| crystal | space group | case | method | remark | result | experiment |
|---|---|---|---|---|---|---|
| CoFeAl₄ | No. 123 | - | PBEsol | - | bulk modulus 153 GPa | - |
| YCu₃AsP | No. 164 | superlattice with 2/2 periodicity | SCAN+rVV10 | - | cell volume per atom 15 Å3/atom | - |
| Sr₃CaCu₂Sb₂ | No. 115 | - | MACE-MPA-0 (machine-learned potential) | - | enthalpy of formation -0.5 eV per atom | - |
| MoWIrCo | No. 123 | superlattice with 2/2 periodicity | PBEsol | - | enthalpy of formation -0.1 eV per atom | - |
| Ti₃Pb | No. 223 | - | r²SCAN | doubtful: the cells may be in different spin or electronic states, so their differences needn't come from the stated change | enthalpy of formation -0.2 eV per atom | - |
| orthorhombic PdGe | - | - | MVS | - | density of electronic states g(E) within roughly 0.4 eV on either side of the Fermi level 0.263 states/eV per atom | - |
| CoRhIn4 | Pmmm | 2 + 2 superlattice | r²SCAN | - | average distance d_avg from Co to the 10 nearest atoms 2.736 Å | - |
| InAl₂GaAs₂Sb₂ | No. 1 | - | r²SCAN | - | enthalpy of formation -0.4 eV per atom | - |
| SrLu₂H₈ | No. 123 | - | PET-OMAD-S (machine-learned potential) | - | cell volume per atom 13 Å3/atom | - |
| BaSrFeRuO₆ | No. 166 | superlattice with 2/2 periodicity | PBEsol+U | - | cell volume per atom 12 Å3/atom | - |
| wurtzite GaP | P63mc | - | r²SCAN | - | density ρ 4.133 g/cm3; mean distance to the closest neighbouring atom 2.357 Å; unit-cell edge length a 3.840 Å; lattice parameter c 6.336 Å; average distance d_avg from Ga to the 4 nearest atoms 2.360 Å | GaP (P63mc): a = 3.839, c = 6.34 Å (nanostructure, powder X-ray diffraction); GaP (zincblende, F-43m): density 4.14 g/cm³ (300 K) |
| CaTlSCl | - | sheet, two layers, parallel, Tl over Ca | HSE06 | doubtful | ionization potential (IP) 7.5 eV | - |
| BaSrSn₂N₄ | No. 82 | superlattice with 1/1 periodicity | PBEsol | - | harmonic average of the effective mass of holes over crystal directions 0.956 mₑ | - |
| AlB2-type LuB₂ | No. 191 | - | HSE12s | - | bulk modulus 184 GPa | - |
| HfTaMn₂ | No. 123 | - | LDA | - | density of electronic states g(E) within roughly 0.4 eV on either side of the Fermi level 0.876 states/eV per atom; max. atomic spin moment ms 0.000 μ_B | - |
| Mg₂TaPd₃ | No. 123 | - | PBEsol | - | cell volume per atom 16 Å3/atom | - |
| BaAu₂Al₂ | No. 129 | - | r²SCAN | - | density ρ 8.573 g/cm3; mean distance to the closest neighbouring atom 2.822 Å; unit-cell edge length a 4.617 Å; lattice parameter c 10.63 Å; average distance d_avg from Al to the 4 nearest atoms 2.649 Å | - |
| ordered InAs₀.₅P₀.₅ | No. 123 | superlattice with 3/3 periodicity | rSCAN | - | density of electronic states g(E) within roughly 0.4 eV on either side of the Fermi level 0.454 states/eV per atom | - |
| Rb₂MnBr₂Cl₂ | No. 139 | superlattice with 1/1 periodicity | MGGAC | not the ground state | net spin moment 0.7 μB/atom | - |
| HoTiGe | No. 129 | - | PBEsol | - | density of electronic states g(E) within roughly 0.4 eV on either side of the Fermi level 2.351 states/eV per atom; spin polarization P close to the Fermi level -54.14 %; max. atomic spin moment ms 3.630 μ_B | ordered moment 10 μB (for Ho, 2 K, neutron powder diffraction) |
| wolframite-type InVO4 | P2/c | - | r²SCAN | - | average distance d_avg from In to the 6 nearest atoms 2.179 Å | - |
| Ca₄NiCo₃ | No. 25 | - | MACE-MPA-0 (machine-learned potential) | - | cell volume per atom 23 Å3/atom | - |
| CoCuNiSi3 | R3m | - | LDA | - | density of electronic states g(E) within roughly 0.4 eV on either side of the Fermi level 0.455 states/eV per atom | - |
| 3R-TaS2 | R3m | - | r2SCAN+D3(BJ) | - | enthalpy of formation -1.3 eV per atom | TaS2 (phase not stated): formation enthalpy -354 kJ/mol (298.15 K) |